Computed values

In the lab, unstrained Na2WO4 (Fd-3m) shows a volume of 13.59 Å³/atom (298 K, diffraction). Within GGA-PBEsol, sodium tungstate (Na2WO4) [Fd-3m, No. 227] (biaxially strained by +2.4% in the (001) plane) is found to have a V/N of 14.1 A^3/atom.
InBNAs [P3m1, No. 156] was studied in revTPSS, where its density of states within about 0.2 eV of the Fermi energy equals 0.383 states/eV per atom.
When CuAlCl4 (P-42c) at ambient pressure is measured, the optical gap is 4.3 eV (powder, diffuse reflectance edge). cuprous aluminum tetrachloride (CuAlCl4) [Cmmm, No. 65] (6 GPa) was studied in SCAN, where its computed direct band gap equals 2.136 eV.
Within GLLB-SC, TiGeN2O [Cc, No. 9] (remark: doubtful) is found to have a me* of 2.31 m_0.
Within HSE06@PBE, InAl3As4 [Pm] (at 0.5 GPa) is found to have a computed energy band gap of 1.91 eV.
Within GGA-PBEsol, Ga5AlN5P [P3m1, No. 156] (4 GPa) is found to have a ΔV/V0 of -2.371 %.
In the lab, AlN (P63mc) shows a volume of 10.43 Å³/atom (diffraction). Within PET-OMat-S+D3(BJ) (machine-learned potential), wurtzite AlN [P63mc] is found to have a V/N of 10.4 A^3/atom.
Zr2GeSiO8 [I-4, No. 82] was studied in rigid-ion Morse (force field), where its V/N equals 10.2 A^3/atom.
Experiment gives Fe2TiO4 (Fd-3m) a saturation moment per atom of 0.029 μB (ulvöspinel, in a saturating field, approximate; weak net moment of a nominal antiferromagnet). Within r²SCAN, spinel iron orthotitanate [Fd-3m, No. 227] is found to have a total magnetic moment per atom of 1.14 μB/atom.
Within PET-OMAD-S (machine-learned potential), PbCdSSe [R3m, No. 160] is found to have an elastic stiffness c44 of 29.81 GPa, a Poisson's ratio (Hill) of 0.325, an isotropic aggregate VP of 3.574 km/s, an aggregate shear-wave velocity VS of 1.821 km/s and a ΘD (elastic) of 211.1 K.
Measurements on unstrained EuSe (NaCl type, Fm-3m) find a saturation moment per atom of 3.35 μB (0 K, ferromagnetic state in applied field). europium selenide (EuSe) [Fm-3m, No. 225] (at the lattice parameters of EuS) was studied in r²SCAN, where its total magnetic moment per atom equals 3.47 μB/atom.
TaCr3Si4 [R3, No. 146] was studied in PET-OMat-S (machine-learned potential), where its V/N equals 13.2 A^3/atom.